Computed values

[CHGNet 0.3.0 (machine-learned potential)] HfSi3O8 (P-4m2), at a pressure of 12 GPa: volume per atom = 9.6 A^3/atom
[PBEsol] Pb4SnSe5 (I4/mmm), -3% biaxial strain in the (001) plane: unit cell dimension a = 4.164 angstrom, unit-cell edge length c = 30.52 angstrom, mass density = 8.425 g/cc, mean distance to the closest neighbouring atom = 2.945 angstrom, minimum first-shell coordination distance d_min of Pb = 2.945 angstrom, maximum first-shell Pb–neighbour separation r_max = 3.102 angstrom
[PBEsol] cubic Cs3AlF6 (Fm-3m), -1% uniaxial strain along [110]: volume per atom = 19.6 A^3/atom [experiment: unstrained Cs3AlF6 (Fm-3m): volume 20.26 Å³/atom (diffraction)]
[r2SCAN] Ti2NbTa2C5 (R3m), -1.5% uniaxial deformation along [0001]: average Poisson strain = 0.346 %
[PBEsol] In3GaSe4 (Cmmm): density of states within about 0.2 eV of the Fermi energy = 0.388 states/eV per atom, Hill-averaged shear modulus GH = 18.11 GPa, VRH-averaged elastic modulus E = 48.77 GPa, Poisson's ratio (Voigt–Reuss–Hill average) = 0.347, speed of sound (longitudinal, polycrystalline) = 3.464 km/s, aggregate shear-wave velocity VS = 1.678 km/s
[PBEsol] Ag4AsBr (R-3m): formation enthalpy = 0.09 eV atom⁻¹
[PBEsol] Ga2PSb (Ima2): formation enthalpy = -0.19 eV atom⁻¹
[r2SCAN+rVV10] Ni2SSe (P-6m2): density of states within about 0.2 eV of the Fermi energy = 0.630 states/eV per atom, Hill-averaged shear modulus GH = 14.29 GPa, VRH-averaged elastic modulus E = 41.46 GPa, elastic stiffness c11 = 181.1 GPa, elastic stiffness c12 = 139.6 GPa, elastic stiffness c13 = 105.8 GPa
[HSE06@PBE] RbF (F-43m): calculated Eg^dir = 7.002 eV [experiment: RbF (rocksalt, Fm-3m): band gap 10.5 eV (80 K, direct, Γ15(3/2)-Γ1 interband threshold, optical absorption)]
[SCAN] VNb2WC4 (Pmm2), keeping the TaNb2WC4 lattice: density of states within about 0.2 eV of the Fermi energy = 0.675 states/eV per atom
[PBE] MgZrTa2O8 (Cm), (001)-plane biaxial strain: +3%: electron effective mass = 1.58 m_e
[PBEsol] W6Ag (Fmmm), (100)-plane biaxial strain: +1.6% (remark: doubtful): E_strain = 10.20 meV atom⁻¹
[PBE] ScFe3Pt3P4 (Amm2), FM: unit cell dimension a = 3.609 angstrom, cell parameter along the b axis = 7.054 angstrom, unit-cell edge length c = 11.66 angstrom, mass density = 10.31 g/cc, mean distance to the closest neighbouring atom = 2.306 angstrom
[MACE-MPA-0 (machine-learned potential)] MgCdZn2O4 (Pm): K0 = 108 GPa
[MACE-MPA-0 (machine-learned potential)] Sr2TiTaO6 (P4/mmm): volume per atom = 12.9 A^3/atom
[rev-vdW-DF2] HS (F-43m): calculated energy band gap = 0.00 eV